Simulation summary

DFT-PBEsol run on TiZrBa2O6 [P4/mmm, tetragonal], ε_[001] = +2%, uniaxial finished: strain energy = 4.164 meV per atom, tension-positive uniaxial stress = 5.012 GPa
PBE+U run on Mn3Na2SbO8 [P31c, trigonal] finished: lattice parameter a = 6.247 angstrom, c lattice constant = 10.08 angstrom
DFT-PBEsol run on Zn2Mg5O7 [C2/m, monoclinic], ε_biax = +3% in the (100) plane finished: average electron effective mass = 0.27 mₑ
AM05 run on Zr2TiNbN4 [Pmmm] finished: frequency of the lowest Γ-point optical mode (negative values denote imaginary frequencies) = 119.8 cm^-1
SCAN run on InGa2AlO6 [R3], +1% uniaxial strain along [1-100], other dimensions held finished: average electron effective mass = 0.26 mₑ
PET-OMat-S (machine-learned potential) run on ZnSnSeTe [R3m] (remark: without LO-TO splitting) finished: highest-frequency Γ mode without LO–TO splitting = 219 cm^-1
PBE0 run on In3As2Sb [I-4m2] finished: calculated band-gap energy = 0.70 eV
MACE-MPA-0 (machine-learned potential) run on Li3Ga [Fm-3m], +1% uniaxial strain along [111] finished: average volume per atom = 16.4 A^3/atom
DFT-r2SCAN run on AlCuPBr, sheet (remark: doubtful) finished: electron work function = 4.55 eV
DFT-PBEsol run on Cu6GeGa [Pmm2, orthorhombic], constrained to the Cu6SnGa lattice finished: density of electronic states g(E) within roughly 0.2 eV on either side of the Fermi level = 0.295 states/eV per atom
DFT (LDA) run on SnTiPb2O6 [P4mm, tetragonal], ε_[001] = -3.6%, uniaxial finished: average volume per atom = 12.6 A^3/atom
PBE+D3(BJ) run on PtZrSe4 [P-3m1, trigonal] finished: average volume per atom = 22.2 A^3/atom
rev-vdW-DF2 run on SbB2N3 [P3m1, trigonal], constrained to the AlB2N3 lattice finished: average nearest-neighbor distance ⟨d_NN⟩ = 1.712 angstrom, average distance from the Sb site to its first coordination shell = 2.153 angstrom
AM05 run on Sr3RbAsSe2 [P4/mmm, tetragonal], ε_biax = -1% in the (001) plane finished: density of electronic states g(E) within roughly 0.2 eV on either side of the Fermi level = 0.237 states/eV per atom, strain energy = 1.735 meV per atom, average of the two in-plane principal stresses (tension taken as positive) = -0.728 GPa
DFT (LDA) run on SnO (tin monoxide) [Pmn2_1, orthorhombic] finished: average volume per atom = 17.3 A^3/atom [experimental value: SnO (P4/nmm): volume = 17.48 Å³/atom (diffraction)]
rev-vdW-DF2 run on SnSSe, sheet, in-plane uniaxial ε = +2.25%, ⊥ shortest lattice translation finished: calculated band-gap energy = 0.64 eV